At the r²SCAN level, Co2GaGe2 (space group #164) shows a theoretical Eg of 0.00 eV.
According to r2SCAN+D3(BJ)-ATM, Ba2ZnO2Cl2 (space group #12) has a theoretical direct band gap of 4.899 eV.
At the r²SCAN level, ScTi2InN (space group #123) (remark: doubtful: the cell and its end members may not have kept one structure) shows an energy of mixing ΔE_mix (reference states: Ti3InN and Sc3InN, both in space group Pm-3m) of 29.42 meV per atom.
At the PBEsol level, Ga4AlN3Sb2 (space group #160) (remark: without LO-TO splitting) shows a highest Γ-point phonon frequency of 728 cm-1.
At the HSE06 level, AgAlS2 (space group P3m1) (+1.5% biaxial strain in the (11-20) plane) shows a theoretical Eg of 2.86 eV. In the lab, unstrained AgAlS2 (I-42d) shows a band gap of 3.13 eV (single crystal, room-temperature gap).
At the PBE0 level, CsRb2AuF4 (space group Imm2) shows a min. optical phonon freq. at Γ (imag. as negative) of -178.7 cm-1.
At the r2SCAN+rVV10 level, orthorhombic antimony triselenide shows a cell length a of 12.03 angstrom, a unit-cell edge length b of 3.991 angstrom, a cell length c of 11.57 angstrom, a mass per unit volume of 5.742 g cm⁻³ and an avg. NN distance rNN of 2.645 angstrom. When it is measured, a = 11.741, b = 3.962, c = 11.585 Å (orthorhombic, 40 K, Pnma setting, powder XRD, on the paper's own axes) and the density is 5.848 g/cm³.
According to HSE06, Ta3Ir5 (space group #38) has a theoretical Eg of 0.00 eV.
According to HSE06, HfRh2Cu (space group #123) has a compression modulus of 203 GPa.
At the PBEsol level, SiO2 (space group P6322) (+1.12% shear strain between [11-20] and [1-100]) (remark: doubtful: the cells may differ in a second way, such as a distortion that only some of them made, so their differences needn't come from the stated change) shows a one-third of the trace of the high-frequency dielectric tensor of 2.178. Measurements on unstrained SiO2 (amorphous) find an electronic permittivity of 2.25.
According to HSE06, Mg2Sn2GeO8 (space group #5) has a theoretical direct band gap of 4.577 eV.
According to r²SCAN, Au2NiIn (space group #119) (on the lattice of Au2AgIn) has a direction-averaged ρλ of 11.30 10⁻¹⁶ Ω m², a bulk resistivity × MFP, basal plane of 14.03 10⁻¹⁶ Ω m² and a bulk resistivity × MFP, c direction of 8.129 10⁻¹⁶ Ω m².
According to PET-OMat-S (machine-learned potential), Cs2PbSb2 (space group #72) has a formation enthalpy of -0.30 eV atom⁻¹.
According to PBEsol, Rb2AgInI4 (space group #10) has a cell volume per atom of 40.3 Å³ per atom.
According to PET-OMAD-S (machine-learned potential), Sr6HfO8 (space group Fm-3m) has a cell volume per atom of 17.0 Å³ per atom.
At the r²SCAN level, V2Mo3 (space group R-3m) shows a resistivity ρ at 300 K of 7.4 μΩ-cm.
At the EAM (force field) level, Co2Ni3Ag (space group #123) shows a min. optical phonon freq. at Γ (imag. as negative) of 72.55 cm-1.
At the r²SCAN level, Hg3Zn5S7Se (space group #156) shows a formation enthalpy of -0.66 eV atom⁻¹.
At the PBEsol level, LuIn2Te2S2 (space group Cm) (remark: without LO-TO splitting) shows a highest Γ-point phonon frequency of 237 cm-1.
At the SevenNet-0 (machine-learned potential) level, Ba4As2HBr (space group #166) (+3% biaxial strain in the (0001) plane, other dimensions held) (remark: doubtful: it relaxed to a cell whose proportions differ from the given one's by over 8%; without LO-TO splitting) shows a highest Γ-point phonon frequency of 597 cm-1.
At the PBEsol level, CuHg2AlSe4 (space group #121) shows a G_Hill of 19.70 GPa, an E_VRH of 53.32 GPa, an elastic tensor component C11 of 75.69 GPa, an elastic tensor component C12 of 51.37 GPa, an elastic tensor component C13 of 53.35 GPa and an elastic tensor component C33 of 77.99 GPa.
At the MACE-MPA-0 (machine-learned potential) level, NaLi2YAs2 (space group #164) shows an elastic tensor component C44 of 43.85 GPa, a Poisson's ratio (Voigt–Reuss–Hill average) of 0.199, a polycrystalline longitudinal elastic wave velocity vl of 5.138 km/s, a shear sound speed (polycrystalline) of 3.151 km/s and a Debye characteristic temperature from elastic data of 385.9 K.
According to PBEsol, BaSrSe2O8 (space group #164) has an elastic tensor component C44 of 21.25 GPa, a maximum zone-centre phonon frequency ω_max of the modelled cell of 894.1 cm-1, a Poisson's ratio (Voigt–Reuss–Hill average) of 0.351, a polycrystalline longitudinal elastic wave velocity vl of 4.222 km/s, a shear sound speed (polycrystalline) of 2.023 km/s and a Debye characteristic temperature from elastic data of 256.6 K.
At the r²SCAN level, Cu2In (space group Cmcm) (at 2 GPa) shows an average DOS within approximately ±0.2 eV of the Fermi level of 0.267 states/eV per atom.
At the HISS level, La2AgIn3 (space group #156) shows a compression modulus of 60 GPa.
At the PBEsol level, MgCd2Zn3O6 (space group P3m1) shows a G_Hill of 27.48 GPa, an E_VRH of 76.64 GPa, an elastic tensor component C11 of 166.0 GPa, an elastic tensor component C12 of 94.42 GPa, an elastic tensor component C13 of 89.04 GPa and an elastic tensor component C33 of 222.4 GPa.
At the PET-MAD-S 1.6+D3(BJ) (machine-learned potential) level, Cs3GaF6 (space group #2) shows a G_Hill of 6.16 GPa, an E_VRH of 17.53 GPa, a maximum zone-centre phonon frequency ω_max of the modelled cell of 523.8 cm-1, a Poisson's ratio (Voigt–Reuss–Hill average) of 0.422, a polycrystalline longitudinal elastic wave velocity vl of 3.110 km/s and a shear sound speed (polycrystalline) of 1.140 km/s.
According to SCAN, BaGeSi (space group P-6m2) has a cell volume per atom of 26.8 Å³ per atom.
At the LDA level, InSiTe3 (space group #162) (-2.4% uniaxial strain along [1-100]) (remark: without LO-TO splitting) shows a highest Γ-point phonon frequency of 490 cm-1.
At the r²SCAN level, MoIr5 (space group Cmmm) (at 4 GPa) (remark: without LO-TO splitting) shows a highest Γ-point phonon frequency of 233 cm-1.
At the r2SCAN+rVV10 level, LaRuBiO6 (space group #149) shows a formation enthalpy of -1.90 eV atom⁻¹.
At the GW (G0W0 from r2SCAN) level, Sb3O4Br (space group #123) shows an energy at which optical absorption first reaches 10 per micrometre of 3.234 eV, a spectral reflectance at 589 nm of 21.41 %, an index of refraction at 589 nm of 2.723, an absorption index k at 589 nm of 0.001, an index of refraction at 193 nm of 2.577 and an absorption index k at 193 nm of 1.918.